We ran r2SCAN on the K$_2$Nb$_3$O$_6$ (0001) surface (P6$_3$/mcm) (slab: large) and found that its adsorption energy of CO by r2SCAN is -0.31 eV.

We ran r2SCAN on RbGeB$_3$O$_7$ (Pna2$_1$) and found that its volume is 12.9 Å³ per atom. In the lab, RbGeB3O7 (Pna21) shows a volume of 12.83 Å³/atom (293 K, diffraction).

We ran r2SCAN on CuRu$_2$Br$_6$ (Cm) (remark: the magnetic order is undecided) and found that its largest atomic moment is 0.33 μB, its magnetisation is 0.05 T, its size of the spin polarisation at Fermi level is 98 % and its lead of parallel spins over the best other order is 2 meV per magnetic atom.

We ran HSE06 on CsNbTeO6 (P312) and found that its net magnetic moment is 0.00 μB per atom.

When Zr$_2$Ge$_3$ (P4$_2$/nmc) (no spin) is calculated with r2SCAN, the density is 7.19 g/cm³, the cohesive energy is 5.32 eV/atom and the states at Fermi level is 0.315 per eV per atom.

We ran r2SCAN on the (11-1) surface of Ag4AuRu3(SO4)8 (P-1) and found that its surface energy is 0.38 J/m².

When the BiAsO$_4$ (001) surface (I4$_1$/a) is calculated with r2SCAN, the surface energy is 0.61 J/m².

We ran r2SCAN+rVV10 on LiZnGaAs$_2$ (P$\bar{4}$m2) and found that its volume is 19.2 Å³ per atom.

When the Tm$_6$YP$_3$S$_6$ (2$\bar{1}$$\bar{1}$2) surface (P$\bar{3}$1m) (against: TiO2) is calculated with r2SCAN (remark: 4f levels left out), the semilocal ionisation energy is 4.82 eV and the semilocal electron affinity is 4.04 eV.

We ran r2SCAN with the RPA's correction on a neutral O vacancy in NbSbO5 (Cc) and found that its energy of a vacancy of O with the RPA's correction is 2.86 eV.

When LiZn6Mo16TcO56 (P1) is calculated with r2SCAN, the computed band gap is 1.38 eV.

We ran r2SCAN on a neutral vacancy on the oxygen sublattice in Cu$_3$Ta$_4$O$_{12}$ (R32) and found that its change of the net moment by a vacancy is -2.01 μB.

When Ta$_3$BeB$_5$ (Amm2) is calculated with r2SCAN, the shear modulus is 237 GPa and the Young's modulus is 561 GPa.

We ran r2SCAN on CdBe$_2$S$_3$ (Cmc2$_1$) and found that its formation energy is -1.06 eV per atom.

When ScV$_2$O$_4$ (R3m) is calculated with r2SCAN, the computed least direct gap is 0.35 eV.

When Rh3PdIn4 (I4/mmm) is calculated with r2SCAN+rVV10, the formation energy is -0.53 eV per atom.

We ran HSE06+D3 on 3R-MoS2 (R3m) and found that its net magnetic moment is 0.00 μB per atom.

We ran r2SCAN on WPt$_3$ (I4/mmm) and found that its bulk modulus is 309 GPa.

When Ag$_3$ReO$_4$Te (P2$_1$2$_1$2$_1$) is calculated with r2SCAN, the volume is 22.5 Å³ per atom.

When the (111) surface of Co8ZnAl7 (Pm-3m) is calculated with r2SCAN, the surface energy is 2.60 J/m².

When Th$_3$HfO$_8$ (Pm$\bar{3}$m) is calculated with HSE06, the computed band gap is 4.70 eV.

When the Al$_2$SiTe (102) surface (I$\bar{4}$2d) is calculated with r2SCAN+rVV10, the surface energy is 0.88 J/m².

We ran r2SCAN on CeNiGa (P$\bar{6}$2m) and found that its density is 8.29 g/cm³, its energy above competing phases is -48 meV/atom, its cohesive energy is 4.42 eV/atom and its states at Fermi level is 0.64 per eV per atom.

When the CaAlCrO$_4$ (101) surface (Pnma) is calculated with r2SCAN, the surface energy is 1.95 J/m².